G0W0 with the Bethe-Salpeter equation (from r²SCAN) gives Sc3RhO6 [R-3] a calculated E_g^opt (G0W0+BSE) of 2.28 eV, a G0W0-BSE energy of the first direct exciton of 2.28 eV and a calculated exciton binding energy included in the optical gap of 1.56 eV.

r²SCAN+rVV10 gives tetragonal NbBaO2N [P4/mmm] a magnetic moment of 0.00 Bohr magnetons per atom.

r2SCAN predicts that a neutral oxygen vacancy (V_O) in orthorhombic cadmium zinc oxide (CdZn2O3) [Cmc2_1] has a change in total cell magnetization due to one vacancy of 0.00 μB.

r²SCAN+rVV10 gives the (0001) surface of CuNb4Se8 [P63/mmc] a workfunction of 5.09 eV.

r2SCAN predicts that a triclinic Lu8Y7TiO32(010) slab [P1] has a γ_surf of 1.30 J/m².

r2SCAN predicts that NaMgAs [P4/nmm] has a heat of formation of -0.80 eV per atom.

r2SCAN predicts that antifluorite magnesium silicide has a heat of formation of -0.20 eV per atom. Measurements on Mg2Si (Fm-3m) find a formation enthalpy of -67 kJ/mol, or -0.23 eV/atom.

DD-r²SCANH with spin-orbit coupling gives Cu2CdSiTe2S2 [C2] a calculated band gap E_g of 1.61 eV.

r2SCAN predicts that cubic yttrium thorium nitride (YTh3N) [Pm-3m] has a volume of 26.4 Å³ per atom.

r²SCAN+U predicts that triclinic lutetium vanadium oxide (Lu2V2O7) [P-1] has a rigidity modulus of 44 GPa and an elastic modulus (E) of 118 GPa.

an optimally tuned hybrid (PBE-based, with a spin-orbit correction) predicts that tetragonal calcium zinc oxide (Ca4ZnO5) [I4] has a calculated smallest vertical gap minus fundamental gap at the optimally tuned hybrid level of 0.04 eV.

r2SCAN gives a (103)-oriented surface of orthorhombic scandium titanium nitride (ScTi2N2) [Immm] (remark: on (103), with the saddle 0.06 eV below the gas) an energy barrier for dissociating gaseous NH3 on the surface (r²SCAN) of 0.00 eV.

r²SCAN+rVV10, against HSE06's band edges predicts that a substitutional arsenic impurity at the selenium site (As_Se) in tetragonal Mg4TeSe2S [P-4m2] has an acceptor CTL w.r.t. VBM of 1.08 eV, an energy separation between the deepest defect level and the nearest band edge of 1.08 eV, a defect-related photoluminescence (PL) peak energy of 1.29 eV and a classical capture barrier of 0.84 eV.

r2SCAN gives rhombohedral hafnium nitride (Hf4N3) [R3m] a heat of formation of -1.67 eV per atom.

r2SCAN predicts that YSc3O6 [Ia-3] has a ⟨γ⟩_Wulff of 1.07 J/m², a relative area of the most exposed facet family in the Wulff construction of 100 %, an equilibrium morphology flatness of 1, a Wulff shape elongation of 1, a sphericity Ψ of the equilibrium particle shape of 0.846 and a formation energy ΔE_f for a 5 nm crystallite of -3.710 eV per atom.

r²SCAN+rVV10 predicts that a rhombohedral LiGe3SbTe5(10-17) slab [R3m] (remark: perhaps lowered by a distortion) has a γ_surf of 0.39 J/m².

r²SCAN+DMFT at 600 K predicts that triclinic silver tantalum fluoride (AgTa2F12) [P-1] (double counting: following, kelvin: 600) has a proportion of states on the magnetic ions at the poorer edge of the DMFT band gap, defined as 0 if the gap is absent or set by a broad band of 73 %.

r²SCAN+rVV10 gives a (102)-oriented surface of tetragonal iridium germanide (Ir4Ge5) [P-4c2] (remark: may be polar) a γ_surf of 1.97 J/m².

r2SCAN gives a β-W-type InNb3(310) slab a γ_surf of 2.03 J/m².

r²SCAN+U predicts that Ca3PbFe12Ti16O48 [R3] has a magnetic moment of 0.60 Bohr magnetons per atom.

PBEsol predicts that a (111)-oriented surface of tetragonal iron aluminum silicide (Fe5AlSi4) [P4/mmm] (spin-unpolarized) has a γ_surf of 2.55 J/m².

r2SCAN gives an orthorhombic AlMgLa3SrO8(001) slab [Amm2] a γ_surf of 1.08 J/m².

HSE06 predicts that orthorhombic CuC2O2N4H [P2_12_12_1] has a calculated E_g^dir of 2.01 eV.

r2SCAN gives tetragonal Nb-Ni compound NbNi4 [I4/m] a volume of 11.8 Å³ per atom.

r²SCAN+rVV10 gives tetragonal strontium cadmium zinc selenide (SrCd11Zn4Se16) [I-42m] a magnetic moment of 0.00 Bohr magnetons per atom.

r²SCAN+rVV10 gives monoclinic TaBiBa2O6 a calculated E_g^dir of 2.84 eV. Experiment gives TaBiBa2O6 (R-3) a band gap of 3.2 eV (film, 40 nm, optical absorption).

r²SCAN+rVV10 gives tetragonal Zn8Te7Se [P-42m] a heat of formation of -0.56 eV per atom.

r2SCAN predicts that orthoferrite ytterbium ferrite (remark: the magnetic order is undecided) has a maximum local magnetic moment of 3.76 μB, a J_s of 0.00 T and an E(lowest non-FM order) − E(FM) of -105 meV per magnetic atom. In experiments on it, the saturation magnetisation is 0.0143 T (orthoferrite, weak net moment of canted antiferromagnet).

r2SCAN predicts that tetragonal Rb-Au-Sn compound RbAuSn3 [I4mm] has a magnetic moment of 0.00 Bohr magnetons per atom.

r²SCAN+rVV10 gives β-bismuth ferrite [Pnma] a volume of 11.8 Å³ per atom. In the lab, BiFeO3 (R3c) shows a volume of 12.36 Å³/atom (296 K, diffraction).

r2SCAN gives HfSi2O6 [C2/c] a Wulff shape elongation of 1.23, an equilibrium morphology flatness of 1.02, a relative area of the most exposed facet family in the Wulff construction of 44 %, a ⟨γ⟩_Wulff of 1.06 J/m², a formation energy ΔE_f for a 5 nm crystallite of -3.141 eV per atom and a sphericity Ψ of the equilibrium particle shape of 0.86.

r2SCAN predicts that rhombohedral scandium nitride (Sc3N2) [R-3m] has a maximum local magnetic moment of 0.12 μB, a J_s of 0.00 T, a magnitude of the spin polarization at the Fermi level of 0.00 % and an E(lowest non-FM order) − E(FM) of -37 meV per magnetic atom.